Computed values

Task: estimate the SevenNet-l3i5 (machine-learned potential) result for RuB2 (Pmmn).
Answer: cell volume per atom 9.1 Å³ per atom
Measurements on it find a volume of 8.97 Å³/atom (diffraction).

Q: What does r2SCAN give for MgPd5Hg2 (I4/mmm)?
A: The cell volume per atom is 16.4 Å³ per atom.

Q: What does HSE06 give for chalcopyrite copper aluminum ditelluride (-0.8% uniaxial strain along [100])?
A: The cell volume per atom is 27.6 Å³ per atom.

Task: estimate the r2SCAN result for SnTe3 (P4/nmm).
Answer: cell volume per atom 32.2 Å³ per atom

Task: estimate the HISS result for HfPd9Ga2 (P4/mmm).
Answer: cell volume per atom 15.0 Å³ per atom

Q: What does PBEsol give for NbCo3NiAg (R3m) (at 2 GPa)?
A: The cell volume per atom is 12.1 Å³ per atom.

Q: What does MACE-MPA-0 (machine-learned potential) give for Cu4ZrSnTe6 (Cm)?
A: The cell volume per atom is 29.5 Å³ per atom.

Q: What does r2SCAN give for tetragonal BiS2Y2 (I4/mmm, no. 139)?
A: The cell volume per atom is 28.3 Å³ per atom.

Task: estimate the r2SCAN result for tetragonal ordered In0.2Al0.8As0.8Sb0.2 (I-4m2, no. 119) (at 8 GPa).
Answer: cell volume per atom 22.9 Å³ per atom

Task: estimate the r2SCAN result for monoclinic Co3MnPt2 (C2/m, no. 12) (-0.75% uniaxial strain along [010]) (remark: doubtful).
Answer: cell volume per atom 13.2 Å³ per atom

Q: What does PET-OMat-S (machine-learned potential) give for tetragonal K3NiO2 (P4_2/mnm, no. 136) (-2% biaxial strain in the (110) plane)?
A: The cell volume per atom is 21.3 Å³ per atom.
Experiment gives unstrained K3NiO2 (P41212) a volume of 21.34 Å³/atom (diffraction).

Task: estimate the PET-OMat-S (machine-learned potential) result for trigonal CaO6SeZr (P312, no. 149).
Answer: cell volume per atom 13.3 Å³ per atom

Task: estimate the PBEsol result for orthorhombic Au3InSb2 (Cmcm, no. 63) (+2% uniaxial strain along [100]).
Answer: cell volume per atom 22.8 Å³ per atom

Q: What does r2SCAN give for rhombohedral Rh3Ti2Zn3 (R-3m, no. 166)?
A: The cell volume per atom is 14.2 Å³ per atom.

Task: estimate the PBEsol result for Mg3Y2O6 (R3m).
Answer: cell volume per atom 13.6 Å³ per atom

Task: estimate the PBEsol result for LuNiGa5 (P4/mmm) (+4.5% biaxial strain in the (001) plane).
Answer: cell volume per atom 17.4 Å³ per atom

Q: What does r2SCAN+D3(BJ) give for triclinic C4H10S (P1, no. 1)?
A: The cell volume per atom is 8.8 Å³ per atom.

Q: What does PET-OMAD-S (machine-learned potential) give for cubic Al12Mn (Im-3, no. 204)?
A: The cell volume per atom is 15.7 Å³ per atom.

Task: estimate the HSE06 result for monoclinic O6SnTa2 (C2/c, no. 15) (-1% uniaxial strain along [010]).
Answer: cell volume per atom 13.0 Å³ per atom
In experiments on unstrained O6SnTa2 (Cc), the volume is 12.85 Å³/atom (diffraction).

Task: estimate the PET-OMat-S (machine-learned potential) result for rhombohedral Cd7S5SeTe (R3m, no. 160).
Answer: cell volume per atom 28.0 Å³ per atom

Q: What does r2SCAN give for triclinic ordered Ag2Si0.5Ge0.5S3 (P1, no. 1) (-2% uniaxial strain along [100])?
A: The cell volume per atom is 21.5 Å³ per atom.

Q: What does rVV10 give for hexagonal HfSb (P6_3/mmc, no. 194)?
A: The cell volume per atom is 25.2 Å³ per atom.

Task: estimate the r2SCAN+D4 result for C2F3N (P21/c) (at 1.5 GPa).
Answer: cell volume per atom 12.7 Å³ per atom

Task: estimate the HSE06+D3 result for hexagonal krypton (P6_3/mmc, no. 194) (+1% uniaxial strain along [1-100]).
Answer: cell volume per atom 56.0 Å³ per atom